Simulation summary

1. WB4 (tungsten tetraboride) (Immm, No. 71), keeping the CrB4 lattice: AM05 N(E) within ~0.2 eV of EF 0.062 states/eV per atom
2. CdZnSe2 (P3m1): PBE+D3 (remark: without LO-TO splitting) highest Γ-point phonon frequency 214 cm^-1
3. Al2Sc3N5 (R-3m, No. 166): PET-OMAD-S (machine-learned potential) E_f -1.75 eV per atom
4. BaCO3 (R32): PBE ΔE relative to P63/mmc -43.97 meV/atom
5. MgSn5O6 (P4mm, No. 99): r2SCAN+rVV10 calculated energy gap 0.53 eV
6. CuAlAsCl (R3m, No. 160), (0001) in-plane biaxial strain of +2.4%: PBEsol unit cell dimension a 4.049 Å, unit-cell parameter c 18.57 Å, density 3.796 g cm⁻³, avg. NN distance rNN 2.325 Å, d_min(Al–first shell) 2.346 Å, d_max from Al to its first coordination shell 2.431 Å
7. MgMnGe4 (I4/mcm, No. 140): PBE E_f -0.03 eV per atom
8. Zn5HgSTe5 (Cm, No. 8): PBE (remark: doubtful: it includes the strain energy of another functional's geometry) E_f -0.41 eV per atom
9. beta-silicon carbide, (001) in-plane biaxial strain of -1%: PBE0@PBE calculated energy gap 2.79 eV; vs experimental value: unstrained SiC (β (cubic, diamond-type), F-43m): band gap = 2.2 eV
10. Ge7Si5 (R3, No. 146): HSE06@PBE calculated minimum direct band gap 0.924 eV
11. cubic perovskite lead metastannate (Pm-3m, No. 221): PBE mean atomic volume 14.3 Å³ per atom; vs experimental value: PbSnO3 (Fd-3m): volume = 15.39 Å³/atom (diffraction)
12. SiGeO4 (P21/c), +1.5% biaxial strain in the (001) plane: PBEsol harmonic average of the effective mass of holes over crystal directions 1.294 m₀
13. lanthanum zirconate pyrochlore, -1% strain applied along the [111] axis: PBEsol calculated minimum direct band gap 3.838 eV
14. zinc-blende GaN (F-43m): vdW-DF-cx bulk modulus B0 186 GPa; vs experimental value: GaN (wurtzite, P63mc): bulk modulus = 187 GPa (bulk material, high-pressure X-ray diffraction)
15. ZrSiO4 (zirconium silicate) (P-421m, No. 113): MACE-MPA-0 (machine-learned potential) E_f -2.98 eV per atom; vs experimental value: ZrSiO4 (zircon, I41/amd): formation enthalpy = -2033.4 kJ/mol (298 K)
16. TaN (tantalum nitride) (P63mc, No. 186), at a pressure of 8 GPa: PBE lowest optical-branch frequency at the BZ center (negative for an imaginary mode) 75.46 cm^-1